First-principles data

[r2SCAN] Y2PdNiAl4 (Amm2), on the lattice of Y2PdAuAl4: EPC constant λ = 0.407, mean free path le of conduction electrons at room temperature = 5.876 nm
[PET-OMAD-S (machine-learned potential)] Pd2HgCu3 (P4/mmm): lowest zone-centre optic mode frequency (negative when imaginary) = 79.17 cm^-1
[PET-OMat-S (machine-learned potential)] ZnInAlS4 (I-4): B0 = 38 GPa
[MS-PBEl] Mn2CoGa (F-43m): volume per atom = 12.8 Å^3/atom
[r2SCAN] CaCdSe2 (R-3m): computed smallest direct gap = 2.306 eV
[LDA] CuAg3In2 (P2/m): volume per atom = 16.8 Å^3/atom
[r2SCAN] Ga4NP2Bi (Pmm2) (remark: doubtful: the cell may not be fully relaxed; without LO-TO splitting): maximum zone-center phonon frequency (no LO-TO splitting) = 434 cm^-1
[PBEsol] LaLuCo2Si2 (Imma): elastic Debye temperature θD = 271.2 K
[r2SCAN] Ga2NAs (P3m1), +1% biaxial strain in the (0001) plane, other dimensions held: density of states N(E) averaged over approximately EF ± 0.2 eV = 0.110 states/eV per atom, unscreened plasma energy averaged over polarisation directions = 2.264 eV, in-plane Drude plasma frequency = 2.497 eV, unscreened plasma frequency along c = 1.706 eV, directionally averaged resistivity–mean free path product = 53.73 10⁻¹⁶ Ω m², ρ0λ within the basal plane = 42.75 10⁻¹⁶ Ω m²
[r2SCAN] VPd3 (Pm-3m): volume per atom = 14.5 Å^3/atom [lab value: VPd3 (I4/mmm): volume = 14.34 Å³/atom (diffraction)]
[r2SCAN] Mg4GeSe2S3 (Cm): hole conductivity effective mass (directional harmonic mean) = 0.182 m₀, Γ-point frequency of the computational cell's topmost phonon branch = 284.5 cm^-1, excess enthalpy over a mechanical mixture of I4 Mg4GeS5 and I4 Mg4GeSe5 = 9.657 meV per atom
[optB88-vdW] V5Ru (Cmmm): density of states N(E) averaged over approximately EF ± 0.2 eV = 0.950 states/eV per atom
[HSE06+D3(BJ)] In3Ga3SSe5 (Cm): computed smallest direct gap = 1.487 eV, hole conductivity effective mass (directional harmonic mean) = 0.291 m₀, isotropic shear modulus μ (Hill approximation) = 19.78 GPa, E_VRH = 49.64 GPa, ν_VRH = 0.255
[r2SCAN] Ir5Pt (P4/mmm): volume per atom = 14.4 Å^3/atom
[LDA] Hf2V3NbN6 (P-6m2) (remark: doubtful: it includes the strain energy of another functional's geometry): E_form = -1.58 eV/atom
[PET-OMat-S (machine-learned potential)] PtNi3 (R-3m), +4.5% shear strain between [1-100] and [0001] (remark: without LO-TO splitting): maximum zone-center phonon frequency (no LO-TO splitting) = 285 cm^-1
[r²SCAN+D3(BJ)] Al2InGaTe2SeS (Cm) (remark: doubtful): me* = 0.41 m₀
[PET-OMat-S (machine-learned potential)] AgInSn (Cm) (remark: without LO-TO splitting): maximum zone-center phonon frequency (no LO-TO splitting) = 97 cm^-1
[HSE06] cesium iodate (CsIO3) (R3m), on the lattice of RbIO3 (remark: doubtful: two programs disagree under PBEsol): computed smallest direct gap = 4.100 eV [lab value: unstrained CsIO3 (R3m): band gap = 4.2 eV (powder)]
[HSE06] CaMnSi2O6 (R-3), -2% uniaxial strain along [11-20]: volume per atom = 12.7 Å^3/atom [lab value: unstrained CaMnSi2O6 (C2/c): volume = 11.48 Å³/atom (diffraction)]
[HSE06] carbon (C) (Fd-3m), -2.4% biaxial strain in the (110) plane: computed band-gap energy = 5.03 eV [lab value: unstrained C (diamond, Fd-3m): band gap = 5.5 eV (298 K)]
[PBEsol] CuPt4 (I4/m): density of states N(E) averaged over approximately EF ± 0.4 eV = 1.103 states/eV per atom
[HSE06+D3(BJ)] PoTeCl2 (C2/m): E_form = -0.46 eV/atom
[PET-OMat-S+D3(BJ) (machine-learned potential)] Mg3In2Se6 (R3): isotropic shear modulus μ (Hill approximation) = 14.62 GPa, E_VRH = 38.32 GPa, elastic constant C11 = 52.52 GPa, elastic constant C12 = 26.87 GPa, elastic constant C13 = 20.00 GPa, elastic constant C33 = 64.12 GPa
[PBEsol+D3(BJ)] LiInC (F-43m): computed band-gap energy = 0.27 eV
[r2SCAN] ZrTi2MoGe2 (P4mm): bulk resistivity at room temperature = 27.5 micro-ohm cm
[HSE06] Ag3As11 (Cm), -1% biaxial strain in the (001) plane: cell parameter a = 14.07 Å, unit-cell parameter b = 8.080 Å, unit cell dimension c = 7.088 Å, density = 5.462 g/cm3, average nearest-neighbour interatomic distance = 2.464 Å, smallest first-neighbour distance of silver = 2.585 Å
[HSE06] Mg3RhGa2 (Immm), +1% uniaxial strain along [100] (remark: doubtful: it relaxed to a cell whose proportions differ from the given one's by over 8%): lowest zone-centre optic mode frequency (negative when imaginary) = 72.34 cm^-1
[HSE06] SrZrP2O8 (P-3): elastic constant C13 = 27.84 GPa, elastic constant C33 = 83.83 GPa, elastic constant C44 = 43.28 GPa, ν_VRH = 0.268, polycrystalline longitudinal sound velocity = 5.880 km/s, shear sound speed (polycrystalline) = 3.311 km/s
[r2SCAN] PTO (PbTiO3) (R3m): density = 8.025 g/cm3, average nearest-neighbour interatomic distance = 1.984 Å, cell parameter a = 5.589 Å, unit cell dimension c = 6.955 Å, average distance from the Ti site to its 6 nearest neighbors = 2.000 Å [lab value: PbTiO3 (macedonite, tetragonal, P4mm): density = 7.82 g/cm³ (natural mineral)]
[r2SCAN] Ca4Mg (I4/m) (remark: doubtful: the k-mesh, or the interpolation on it, may be too coarse): cell parameter a = 9.757 Å, unit cell dimension c = 4.062 Å
[PBEsol] CaSnSe2 (P4/mmm): B0 = 54 GPa